[DFT-PBEsol] CsIBr (Cm), Cm-ordered, unlike-pair fraction 25%: cell volume per atom = 49.6 A^3/atom
[DFT-HSE06] Fe4As3PSe4 (P-1), P-1 order with 40% unlike pairs: cell volume per atom = 15.1 A^3/atom
[PET-OMat-S (machine-learned potential)] Ru6BSi2 (P-62m): cell volume per atom = 12.6 A^3/atom
[DFT-r2SCAN] Sr3V2O8 (R-3m), +3% biaxial strain in the (0001) plane: cell volume per atom = 14.7 A^3/atom; vs experiment: unstrained Sr3V2O8 (R-3m): volume = 14.10 Å³/atom (diffraction)
[PET-OMat-S (machine-learned potential)] Cu2FeGeSe4 (Pmn21) (remark: not the ground state): cell volume per atom = 22.2 A^3/atom
[rVV10] C7H5IO2 (P21), P = 3 GPa: cell volume per atom = 10.2 A^3/atom; vs experiment: C7H5IO2 (P21) at ambient pressure: volume = 11.98 Å³/atom (153 K, diffraction)
[DFT-HSE06] Sr2AgAuBi2 (P-4m2): cell volume per atom = 30.5 A^3/atom
[SevenNet-l3i5 (machine-learned potential)] Ti3MoSi4 (Pm), -4.5% (001) biaxial strain: cell volume per atom = 14.3 A^3/atom
[DFT-PBEsol] Mn2IrCo2CuAl2 (I222): cell volume per atom = 12.1 A^3/atom
[GFN1-xTB (tight binding)] B3P2As (Pmm2), at 8 GPa: cell volume per atom = 11.8 A^3/atom
[DFT (LDA)] Cr3Ir (Pm-3m): cell volume per atom = 11.8 A^3/atom; vs experiment: Cr3Ir (Pm-3n): volume = 12.85 Å³/atom (diffraction)
[DFT (LDA)] Ba4CoAu (C2/m): cell volume per atom = 37.6 A^3/atom
[DFT-HSE06] NaHg2GaS4 (I-42m), +2.25% (001) biaxial strain: cell volume per atom = 24.7 A^3/atom
[rVV10] CdSnO2 (Pmm2), P = 8 GPa: cell volume per atom = 15.6 A^3/atom
[MACE-MPA-0 (machine-learned potential)] YAuO3 (R-3c): cell volume per atom = 13.3 A^3/atom
[DFT-r2SCAN] Au2CuIn4 (C2/m), P = 1 GPa: cell volume per atom = 20.8 A^3/atom
[DFT-r2SCAN] Al6MoO12 (R-3): cell volume per atom = 9.0 A^3/atom
[PET-OMat-S (machine-learned potential)] SrLaCu2Ge12 (I4/mmm): cell volume per atom = 21.0 A^3/atom
[OFR2] Hf2WCr2Mo (C2/m): cell volume per atom = 16.1 A^3/atom
[DFT-r2SCAN] BaRuSbO6 (P312): cell volume per atom = 15.5 A^3/atom
[rigid-ion Morse (force field)] ordered Ba0.8Ca0.2O (I4/m): cell volume per atom = 19.3 A^3/atom
[EAM (force field)] NiPd5 (C2/m): cell volume per atom = 14.3 A^3/atom
[rev-vdW-DF2] In2Al2STe3 (P3m1): cell volume per atom = 31.3 A^3/atom
[PET-OMAD-S (machine-learned potential)] CaPtGa6 (P4/mmm): cell volume per atom = 18.6 A^3/atom